| Compound | Space group | Case | Method | Theoretical electronic band gap [eV] | experimental value |
|---|---|---|---|---|---|
| trigonal AlGa5N6 | P3m1, #156 | lattice parameters set to In5AlN6 values | DFT-r2SCAN | 0.8 | - |
| tetragonal ordered Cs0.5K0.5YCdN2 | I-42m, #121 | (001) plane strained biaxially by +1.6% | HSE06@PBE | 1.0 | - |
| CaO | Fm-3m | on the lattice of SrO | DFT-HSE06 | 4.5 | unstrained CaO (NaCl type, Fm-3m): band gap 7.0 eV (approximate value) |
| orthorhombic MnN2Si | Pna21, #33 | - | PBE0 | 4.7 | band gap 3.5 eV (powder, diffuse reflectance) |
| 4H-CSi | P63mc, #186 | (0001) plane strained biaxially by -3% | DFT-PBE | 2.0 | unstrained CSi (4H, P63mc): band gap 3.1 eV (298 K) |
| berlinite-type BO4P | - | - | HSE06@PBE | 9.4 | - |
| monoclinic ordered Mg0.125Cd0.5Zn0.375O | Pm, #6 | uniaxial [001] strain of +2.4%, laterally clamped | DFT (LDA) | 0.3 | - |
| ordered WS0.5Se1.5 | - | nanosheet, +0.8% in-plane uniaxial strain perpendicular to the shortest lattice vector | GFN1-xTB (tight binding) | 2.0 | - |
| monoclinic Br6Cs5Rb | P2/m, #10 | - | DFT-PBE | 4.2 | - |
| GeBiGaSe4 | I-4m2 | on the lattice of GeBiSbSe4 | DFT (LDA) | 0.0 | - |
| cubic ordered Ga0.25Al0.75N | P-43m, #215 | (001) plane strained biaxially by +0.8% | DFT-PBEsol | 3.2 | Ga0.25Al0.75N (alloy, wurtzite, P63mc): band gap 5.25 eV (film, 300 K, deep-UV photoluminescence) |
| tetragonal O3PbTi | P4mm, #99 | - | PBE0 | 3.7 | - |